Simulation summary

[LDA (VWN)] cubic NiSi₂ in Fm-3m, uniaxial [001] strain of -0.8%: mean density of states in a window of roughly ±0.2 eV centred on E_F = 0.291 states/eV per atom, average Fermi velocity = 6.635 10⁵ m/s
[DFT-PBE] Sb2B3N5 in R3m, on the lattice of In2B3N5: mean density of states in a window of roughly ±0.2 eV centred on E_F = 0.201 states/eV per atom
[revPBE] Au in Fm-3m: mean density of states in a window of roughly ±0.2 eV centred on E_F = 0.289 states/eV per atom, average Fermi velocity = 13.56 10⁵ m/s, Hill shear modulus = 22.31 GPa, Hill-averaged Young's modulus = 63.23 GPa, stiffness matrix element C11 = 140.8 GPa, stiffness matrix element C12 = 119.6 GPa [lab value: shear modulus = 28 GPa (fcc, 293 K), Young's modulus = 78 GPa (isotropic), C11 = 201.6 GPa (single crystal, 0 K), C12 = 157 GPa (fcc, single crystal, 298 K)]
[DFT-PBEsol] orthorhombic Y₂Re₄SiGeC₂ in Amm2, at 12 GPa: mean density of states in a window of roughly ±0.2 eV centred on E_F = 0.470 states/eV per atom